MgYNi<sub>2</sub>Ga<sub>2</sub> [C2/m] by DFT-r2SCAN -> volume per atom 17 A^3/atom
FeGaSn [F-43m] by PET-OMat-S (machine-learned potential) (remark: not the ground state) -> volume per atom 18 A^3/atom
LaTaO<sub>4</sub> [Cmc2<sub>1</sub>], -1% uniaxial strain along [010] by DFT-PBEsol -> volume per atom 13 A^3/atom; vs measured: unstrained LaTaO4 (Cmc21): volume = 13.63 Å³/atom (diffraction)
Ta<sub>3</sub>W [P4/mmm] by OFR2 -> volume per atom 17 A^3/atom
LaSnO [P4/nmm] by DFT-PBEsol -> volume per atom 23 A^3/atom
LiSrAs [P4/nmm] by r2SCAN+SOC -> volume per atom 23 A^3/atom; vs measured: LiSrAs (Pnma): volume = 23.13 Å³/atom (295 K, diffraction)
LuAgO [P4/nmm] by HISS -> volume per atom 18 A^3/atom
Li2InGaSe4 [I-4], at 3 GPa by DFT-PBEsol -> volume per atom 23 A^3/atom
Pb<sub>6</sub>S<sub>3</sub>SeTe<sub>2</sub> [C2/m] by DFT-r2SCAN -> volume per atom 30 A^3/atom
BaIn2O4 [P6322] by DFT-r2SCAN -> volume per atom 19 A^3/atom; vs measured: BaIn2O4 (P21/c): volume = 14.68 Å³/atom (diffraction)
ZrOHI [R-3m], at 8 GPa by HSE06+D3(BJ) -> volume per atom 14 A^3/atom
Sc2ZrZn [P4/mmm] by DFT (LDA) -> volume per atom 19 A^3/atom
MgScCu [I4mm] by r2SCAN+rVV10 -> volume per atom 19 A^3/atom
Zr<sub>2</sub>NbMoN<sub>4</sub> [Pmm2] by MS-PBEl -> volume per atom 11 A^3/atom
As<sub>2</sub>O<sub>3</sub> [P-42<sub>1</sub>c] by DFT-PBEsol -> volume per atom 16 A^3/atom; vs measured: As2O3 (P21/c): volume = 16.56 Å³/atom (diffraction)
Co<sub>2</sub>SiGe<sub>3</sub> [Pn-3m] by DFT (LDA) -> volume per atom 14 A^3/atom
CuHg<sub>2</sub>GaSe<sub>4</sub> [I-42m] by PET-OMAD-S (machine-learned potential) -> volume per atom 25 A^3/atom
SrGaH<sub>5</sub> [F-43m] by DFT-PBEsol -> volume per atom 10 A^3/atom
Ir<sub>2</sub>PdIn<sub>3</sub> [P4/mmm] by DFT-PBEsol -> volume per atom 17 A^3/atom
Hf<sub>2</sub>ZrAu<sub>3</sub>Ag<sub>3</sub>Zn<sub>3</sub> [Imm2] by PET-OMat-S (machine-learned potential) -> volume per atom 18 A^3/atom
YFeO<sub>3</sub> [R-3c] by DFT-PBEsol (remark: doubtful) -> volume per atom 10 A^3/atom; vs measured: YFeO3 (Pnma): volume = 11.19 Å³/atom (diffraction)
ScZn2SbO6 [R3], +1.2% uniaxial strain along [0001] by MACE-MPA-0 (machine-learned potential) -> volume per atom 12 A^3/atom
HfZrSi<sub>2</sub>O<sub>8</sub> [I-4], -1.2% biaxial strain in the (001) plane by DFT-r2SCAN -> volume per atom 10 A^3/atom
WNbS4 [P-6m2] by HSE06+D3(BJ) -> volume per atom 17 A^3/atom